First-principles data

We ran r2SCAN meta-GGA on a (100)-oriented cubic perovskite KO₃U surface (remark: may be polar) and found that its γ_surf is 0.95 J/m2. When CaN₂Zn₂ [P-3m1] is calculated with diffusion Monte Carlo on cohesion (with LDA's fixed nodes), the E_coh (DMC) is 3.33 eV per atom. We ran AFQMC on cohesion (against r²SCAN) on alpha-AgGaO₂ [R-3m] and found that its AFQMC correction to the cohesive energy is -0.02 eV per atom. We ran HSE06 hybrid DFT on B₂Ba₂O₆Sr [C2/m] and found that its calculated band gap Eg is 5.33 eV. We ran r2SCAN meta-GGA on a (100)-oriented CaPt₄Si₂ surface [P4₂/mnm] and found that its work function φ is 3.21 eV. When the (001) surface of Bi2InSe4I [Cmcm] is calculated with r²SCAN+rVV10 (remark: may be polar), the γ_surf is 0.45 J/m2. When the (100) surface of Bi3Ru3O11 [Pn-3] is calculated with r2SCAN meta-GGA, the γ_surf is 0.87 J/m2. When Ca₂O₃V [P-3m1] is calculated with DFT (HSE06), the HSE06 starting-point band gap for G0W0 is 3.12 eV. We ran diffusion Monte Carlo on cohesion (with LDA's fixed nodes) on BaAl4S7 [Pmn21] and found that its E_coh (DMC) is 4.60 eV per atom. We ran HSE06 hybrid DFT on InNaO₆Si₂ clinopyroxene and found that its calculated minimum vertical gap between the valence and conduction bands is 5.81 eV. When a (10-11)-oriented Ga₂Y surface [P6/mmm] is calculated with r²SCAN+rVV10, the work function φ is 4.16 eV. When Au₅Ba [P6/mmm] is calculated with the RPA on the volume (on r²SCAN's orbitals), the V0 (RPA) is 21.79 Å^3/atom. As measured, it has a volume of 21.23 Å³/atom (diffraction).